Computed values

compound, symmetry, system, measured, method, result
holmium orthoferrite (HoFeO3), -, -, volume 11.22 Å³/atom (diffraction), HSE06 hybrid DFT, volume 11.1 Å³/atom
Ba3SrTa2O9, P63/m, -, -, r2SCAN meta-GGA, net moment 0.00 μB/atom
Sc6Se5, "C2/m, No. 12", -, -, r2SCAN meta-GGA, density 4.72 g/cm³; energy above competing phases 58 meV/atom; cohesive energy 4.96 eV/atom; states at Fermi level 0.56 per eV per atom
inverse spinel nickel manganite, "Imma, No. 74", -, "NiMn2O4 (phase not stated): saturation moment per atom 0.25 μB (4.2 K, cation distribution parameter y = 0.93)", r2SCAN meta-GGA, net moment 0.86 μB/atom
AgCu3In4Te8, "P1, No. 1", native copper interstitial, -, "the study of a defect (r2SCAN+rVV10, against HSE06's band edges)", "defect's formation energy in mid-gap, under the growth that favours it 1.09 eV; interstitial's formation energy in mid-gap, from its element 1.06 eV"
CaMnFeGe2(102), "P4/nmm, No. 129", -, -, r2SCAN meta-GGA, work function 3.63 eV
Pr4Mg3Ru2, "P2/m, No. 10", -, -, r2SCAN meta-GGA, volume 27.2 Å³/atom
NiRhAs, P4/nmm, (001) surface, -, RPBE, adsorption energy of O by RPBE 1.76 eV; adsorption energy of OH by RPBE 0.81 eV; adsorption energy of O less that of OH by RPBE 0.96 eV
Co2NbGa, "P4/mmm, No. 123", -, Co2NbGa (Fm-3m): saturation moment per atom 0.3475 μB, r2SCAN+rVV10, largest atomic moment 1.17 μB; magnetisation 0.46 T; size of the spin polarisation at Fermi level 94 %; lead of parallel spins over the best other order 46 meV per magnetic atom
CaPtSb, Pnma, -, -, r2SCAN meta-GGA, shear modulus 41 GPa; Young's modulus 106 GPa
monoclinic Li2ZrO3, C2/c, (131) surface, -, r2SCAN meta-GGA, surface energy 0.98 J/m2
Ti2GeN, "P6_3/mmc, No. 194", -, -, r2SCAN meta-GGA, elongation of the equilibrium shape 1.49; flatness of the equilibrium shape 1; share of the equilibrium shape on its main form of face 50 %; mean surface energy of the equilibrium shape 1.71 J/m²; formation energy of a 5 nm particle -1.121 eV per atom; sphericity of the equilibrium shape 0.93
InRuO4, "P2_1/c, No. 14", -, -, r2SCAN meta-GGA, elongation of the equilibrium shape 1.35; flatness of the equilibrium shape 1.05; mean surface energy of the equilibrium shape 1.15 J/m²; formation energy of a 5 nm particle -1.253 eV per atom
Hf3SiN2(10-12), "P6_3/mmc, No. 194", -, -, r2SCAN meta-GGA, work function 3.59 eV
TbMn4Si2, "Cmmm, No. 65", -, -, r2SCAN meta-GGA, energy of formation -0.44 eV/atom
Ga4SbAs3, P-43m, interstitial As, -, "the study of a defect (r2SCAN+rVV10, against HSE06's band edges, with one trapped carrier's self-interaction removed)", "defect's formation energy in mid-gap, under the growth that favours it 3.39 eV; interstitial's formation energy in mid-gap, from its element 2.92 eV"
D023-ZrGa3, -, -, -, r2SCAN meta-GGA, density 7.32 g/cm³; energy above competing phases -40 meV/atom; cohesive energy 4.07 eV/atom; states at Fermi level 0.21 per eV per atom
Zr3Te, "I-4, No. 82", -, -, GGA-PBEsol, mean surface energy of the equilibrium shape 1.465 J/m²; share of the equilibrium shape on its main form of face 27 %; flatness of the equilibrium shape 1.09; elongation of the equilibrium shape 1; sphericity of the equilibrium shape 0.97; formation energy of a 5 nm particle -0.316 eV per atom
Li2Pt3B, "P4_332, No. 212", -, -, r2SCAN meta-GGA, net moment 0.00 μB/atom
Li2Zn2TeO6, C2/m, -, -, r2SCAN meta-GGA, shear modulus 39 GPa; Young's modulus 103 GPa
Ta3Al(001), "Cmcm, No. 63", -, -, r2SCAN meta-GGA, adsorption energy of whole NH3 in r2SCAN -1.05 eV
Ba8Ta7O24, "P3m1, No. 156", neutral oxygen vacancy, -, r2SCAN meta-GGA, change of the net moment by a vacancy 0.55 μB
Ag2CdSn3Se8, R-3m, -, -, r2SCAN+rVV10, net moment 0.00 μB/atom
NaLa2CuW4O16, "P1, No. 1", -, -, HSE06 hybrid DFT, net moment 0.00 μB/atom